Simulation summary

Q: What does r²SCAN give for La₃SbBiAs [C2/c] (pressurized to 1 GPa)?
A: The volume is 33.4 Å³ per atom.

Task: estimate the r²SCAN result for baddeleyite-type HfO₂ (+2.25% shear, axes [001] and [010]).
Answer: lowest optical phonon at the zone centre (negative if imaginary) 111.3 cm⁻¹, mean electronic relative permittivity 4.540 and long-wavelength refractive index (mean over directions) 2.131
Experimentally, HfO2 (monoclinic, P21/c) has a refractive index of 2.01 (film, at 550 nm, spectroscopic ellipsometry). Experimentally, unstrained HfO2 (phase not stated) has an electronic permittivity of 4 (refractive index squared).